{"compound": "orthorhombic HgZnSn2Sb4", "space_group": "Aem2, orthorhombic", "method": "MACE-MPA-0 (machine-learned potential)", "modulus of rigidity (Hill average) [GPa]": 11.79, "Hill-averaged Young's modulus [GPa]": 32.19, "ω_max(Γ) of the simulation cell [1/cm]": 176.3, "total energy with respect to the I-4-ordered phase [meV atom⁻¹]": 14.43, "Hill-averaged Poisson ratio": 0.366, "vL (polycrystal) [km s⁻¹]": 3.040}
{"compound": "cubic CoPt3", "space_group": "Pm-3m, cubic", "system": "(110) biaxial strain, ε = -1%", "method": "AM05", "volume per atom [Å3/atom]": 14, "expt.": "unstrained CoPt3 (Pm-3m): volume = 14.06 Å³/atom (diffraction)"}
{"compound": "monoclinic AgCuZn4", "space_group": "C2/m, monoclinic", "system": "(100) biaxial strain, ε = -1.5%", "method": "r2SCAN+D3(BJ)", "volume per atom [Å3/atom]": 14}
{"compound": "tetragonal ScTiFe2C", "space_group": "P4/mmm, tetragonal", "system": "lattice parameters set to ScMnFe2C values", "method": "GGA-PBEsol", "remark": "doubtful", "net spin moment [Bohr magnetons per atom]": 0.0}